Computed values

1. B1 TaC, +1.6% (001) biaxial strain, out-of-plane dimension fixed: PET-OMAD-S (machine-learned potential) strain-induced change in total energy 12.96 meV/atom, direction-averaged in-plane stress σ$_{ip}$ (positive for tension) 11.40 GPa
2. NaMgAs (P4/nmm): PET-OMAD-S (machine-learned potential) polycrystalline shear modulus in the Voigt-Reuss-Hill approximation 18.66 GPa, isotropic Young's modulus in the Voigt–Reuss–Hill (VRH) scheme 46.92 GPa, elastic modulus C$_{11}$ 71.82 GPa, elastic modulus C$_{12}$ 8.29 GPa, elastic modulus C$_{13}$ 17.48 GPa, elastic modulus C$_{33}$ 59.94 GPa
3. hcp Li, +3% axial strain in the [0001] direction: r²SCAN room-temperature resistivity 8.7 μΩ·cm [experiment: unstrained Li (Im-3m): resistivity = 9.47 μΩ cm (298 K)]
4. HgZnSeTe (R3m): PET-OMAD-S (machine-learned potential) (remark: without LO-TO splitting) highest phonon wavenumber at q = 0 (without LO–TO splitting) 175 1/cm
5. SrIr$_2$ (Fd$\bar{3}$m): PBE density of electronic states g(E) within roughly 0.2 eV on either side of the Fermi level 1.050 states/eV per atom
6. α-Ti (P63/mmc): PBE density of electronic states g(E) within roughly 0.2 eV on either side of the Fermi level 1.084 states/eV per atom, average Fermi velocity 2.593 10⁵ m/s
7. ScInN$_2$ (R$\bar{3}$m), ε$_{biax}$ = -2.4% in the (10$\bar{1}$0) plane: PBEsol calculated min. direct gap 2.695 eV
8. NaCl, ε$_{biax}$ = +0.75% in the (001) plane: optB88-vdW strain-induced change in total energy 0.127 meV/atom, direction-averaged in-plane stress σ$_{ip}$ (positive for tension) 0.496 GPa
9. AlB2-type YB2 (P6/mmm): PET-OMat-S (machine-learned potential) V/N 12.1 Å3/atom [experiment: volume = 11.98 Å³/atom (diffraction)]
10. TiSiC$_2$ (P3m1): MACE-MPA-0 (machine-learned potential) polycrystalline shear modulus in the Voigt-Reuss-Hill approximation 54.46 GPa, isotropic Young's modulus in the Voigt–Reuss–Hill (VRH) scheme 146.2 GPa, elastic modulus C$_{11}$ 284.9 GPa, elastic modulus C$_{12}$ 125.8 GPa, elastic modulus C$_{13}$ 134.9 GPa, elastic modulus C$_{33}$ 142.6 GPa
11. Li2O (Fm-3m), -2% biaxial strain in the (001) plane: HSE06 calculated min. direct gap 7.412 eV
12. double perovskite Cs$_2$NaBiCl$_6$: PET-OMat-S+D3(BJ) (machine-learned potential) E$_f$ -1.90 eV/atom
13. NaAs$_3$ (R$\bar{3}$m): PBEsol (remark: doubtful: the cell is unstable against strain in DFT) elastic modulus C$_{11}$ 4.67 GPa, elastic modulus C$_{12}$ 28.23 GPa, elastic modulus C$_{13}$ 11.05 GPa, elastic modulus C$_{33}$ 23.91 GPa, elastic modulus C$_{44}$ 1.53 GPa
14. AgRhO$_2$ (R$\bar{3}$m): MACE-MPA-0 (machine-learned potential) V/N 12.7 Å3/atom
15. CsCl-type MgLa: WC density of electronic states g(E) within roughly 0.2 eV on either side of the Fermi level 0.986 states/eV per atom, average Fermi velocity 3.738 10⁵ m/s, orientationally averaged unscreened plasma frequency 3.822 eV, mean ρ$_0$ × λ over crystal directions 14.45 10⁻¹⁶ Ω m²
16. KZnAs (P6$_3$/mmc): PBEsol calculated bandgap energy 0.39 eV